Computed values

Task: estimate the SCAN+rVV10 result for wurtzite AlN in P6_3mc (uniaxial strain ∥ [0001]: +0.5%).
Answer: volume 10.3 Å³/atom
Measurements on unstrained AlN (P63mc) find a volume of 10.43 Å³/atom (diffraction).